Crystal & Symmetry & Case & Method & Result & experimental value \\
\hline
TaNb3S8 & P2/m & - & r2SCAN meta-GGA & density of states within about 0.4 eV of the Fermi level 0.544 states/eV per atom & - \\
ordered Mg0.5Zn0.5O & Pm, no. 6 & - & AM05 & mean electron mass 0.27 electron masses & - \\
Hg3AsSe4I & P6_3mc, no. 186 & - & HSE06@PBE & calculated band gap 1.99 eV & optical gap 2.13 eV (taken as an indirect gap, at an unstated temperature, from a Tauc plot of absorption, on a single crystal) \\
cubic trivanadium silicide & - & ε_biax = +1% in the (001) plane & SevenNet-0 (machine-learned potential) & volume 13.2 Å³ per atom & unstrained V3Si (Pm-3n): volume 13.30 Å³/atom (diffraction) \\
Pb2HfTiO6 & P4mm, no. 99 & ε_biax = +0.8% in the (110) plane & GGA-PBEsol & lattice constant a 5.638 Å; lattice constant c 4.221 Å; density 9.118 g/cm³; mean distance to the nearest neighbour 2.044 Å; shortest distance from Pb to its first shell of neighbours 2.530 Å; longest distance from Pb to its first shell of neighbours 2.869 Å & - \\
SnHgSeTe & Pm, no. 6 & - & PET-OMat-S (machine-learned potential) & energy of formation -0.21 eV per atom & - \\
CuGaSSe & P-6m2, no. 187 & - & optB88-vdW & density of states within about 0.2 eV of the Fermi level 0.419 states/eV per atom & - \\
TiZrGe & Cmcm, no. 63 & ε_biax = -2.4% in the (001) plane & RPBE & density of states at the Fermi level 1.267 states/eV per atom; energy relative to the unstrained cell 16.97 meV/atom; mean in-plane stress, positive in tension -6.280 GPa & - \\